Computed values

Crystal & Symmetry & Case & experimental value & Functional & Remark & Result \\
\hline
Bi3CuO6 & P2/m & (100) surface & - & r²SCAN+U+rVV10 & - & surface formation energy 0.62 J/m² \\
Rb2FeAl3 & P-1 & - & - & r2SCAN meta-GGA & - & atomic volume 39.3 Å³/atom \\
Co₂InNi₃ & Cm, #8 & - & - & r2SCAN meta-GGA & the magnetic order is undecided & magnetic moment 0.87 μ_B/atom \\
HoMnPS & P21/m & - & - & r²SCAN+rVV10 & - & atomic volume 22.0 Å³/atom \\
As₃Au₅CaNi & Cmc2₁, #36 & - & - & r2SCAN meta-GGA & - & magnetic moment 0.00 μ_B/atom \\
NiV2O5 & P-1 & - & - & r²SCAN+U & - & magnetic moment 0.00 μ_B/atom \\
γ-magnesium orthogermanate & - & (210) slab & - & r2SCAN meta-GGA & - & surface formation energy 1.92 J/m² \\
Hf₃MnV₈ & P4̄m2, #115 & - & - & DFT (PBEsol) & - & atomic volume 15.0 Å³/atom \\
silver antimony diselenide (AgSbSe₂) & R3̄m, #166 & (112̄3) slab & - & r²SCAN+D4 & perhaps lowered by a distortion & surface formation energy 0.44 J/m² \\
Al₂CoNi₅ & Amm2, #38 & - & - & r2SCAN meta-GGA & - & shear elastic modulus 83 GPa; Young's modulus of elasticity 218 GPa \\
Nb8Mn12Be3Al & P2/m & (011) surface & - & r2SCAN meta-GGA & - & surface formation energy 2.26 J/m² \\
MnP-type cobalt monoarsenide & - & - & density 8.22 g/cm³ (orthorhombic, 298 K) & r2SCAN meta-GGA & - & D_calc 8.42 g/cc; energy relative to the most stable decomposition products 17 meV per atom; cohesive energy E_c 3.99 eV per atom; density of states at the Fermi energy 0.35 per eV per atom \\
AsCo₄Mn₂Si & P4/mmm, #123 & - & - & r2SCAN meta-GGA & - & D_calc 8.24 g/cc; energy relative to the most stable decomposition products 23 meV per atom; cohesive energy E_c 4.46 eV per atom; density of states at the Fermi energy 0.22 per eV per atom \\
HfNiSe₄ & P3̄m1, #164 & - & - & r²SCAN+rVV10 & the magnetic order is undecided & magnetic moment 0.01 μ_B/atom \\
CuFe₂Ga₇Ru₂ & C2, #5 & double counting: fixed, bands: r2scan, kelvin: 600 & - & r²SCAN+DMFT at 600 K with a fixed double counting & - & smaller of the magnetic-ion shares of the valence and conduction band edge states in DMFT, taken as 0 when no gap exists or a wide band sets it 0.00 % \\
GeRu₄Ta₃ & Im3̄m, #229 & - & - & DFT (PBEsol) & - & ΔE_f -0.24 eV per atom \\
GeVO4 & Cmmm & - & - & r²SCAN+U & without LO-TO splitting & maximum zone-center phonon frequency (no LO-TO splitting) 829 cm-1 \\
AlB₈ & P3̄m1, #164 & - & - & r2SCAN meta-GGA & - & magnetic moment 0.00 μ_B/atom \\
Cu₃O₆Y & I4₁/a, #88 & - & - & r2SCAN meta-GGA & - & atomic volume 11.3 Å³/atom \\
Al₄B₄MgO₁₆V₃ & Pm, #6 & - & - & r²SCAN+U & - & D_calc 3.79 g/cc; energy relative to the most stable decomposition products 34 meV per atom \\
Au₃O₆Y & Pmmn, #59 & - & - & r2SCAN meta-GGA & - & D_calc 9.12 g/cc; energy relative to the most stable decomposition products -22 meV per atom; cohesive energy E_c 4.28 eV per atom \\
BaInNiO₄ & P2/m, #10 & - & - & r²SCAN+U & - & highest magnetic moment on any atom 0.87 Bohr magnetons; μ_0M 0.00 T; E(lowest non-FM order) − E(FM) -2 meV per magnetic atom \\
COTeTh₂ & I4̄m2, #119 & - & - & r2SCAN meta-GGA & - & shear elastic modulus 35 GPa; Young's modulus of elasticity 91 GPa \\
lanthanum aluminium oxide (LaAlO₃) & C2/c, #15 & - & LaAlO3 (Pm-3m): volume 11.11 Å³/atom (diffraction) & r2SCAN meta-GGA & - & atomic volume 14.4 Å³/atom \\
B₄Fe₃InO₁₆Pb₄ & P1̄, #2 & - & - & r²SCAN+U+rVV10 & - & magnetic moment 0.18 μ_B/atom \\
F₈HfMn & P4₂/mmc, #131 & - & - & r2SCAN meta-GGA & - & ΔE_f -3.29 eV per atom \\
GeO₇Sb₂ & P2₁/c, #14 & - & - & r²SCAN+rVV10 & - & atomic volume 10.7 Å³/atom \\
NaLiCdSnS4 & Pc & - & - & r²SCAN+rVV10 & - & ΔE_f -0.98 eV per atom \\
As₂Mg₃N₂Y₂ & R3̄m, #166 & - & - & r²SCAN+rVV10 & - & ΔE_f -1.00 eV per atom \\
FeRuSc₂Te₆ & P4/mmm, #123 & - & - & r²SCAN+rVV10 & - & D_calc 6.90 g/cc; energy relative to the most stable decomposition products 357 meV per atom; cohesive energy E_c 4.02 eV per atom; density of states at the Fermi energy 0.52 per eV per atom \\
CoZn2 & I4/mmm & - & - & r2SCAN meta-GGA & - & D_calc 6.97 g/cc; energy relative to the most stable decomposition products 388 meV per atom; cohesive energy E_c 2.24 eV per atom; density of states at the Fermi energy 0.29 per eV per atom \\
B₆CoScV & P2/m, #10 & - & - & r2SCAN meta-GGA & - & bulk modulus 223 GPa \\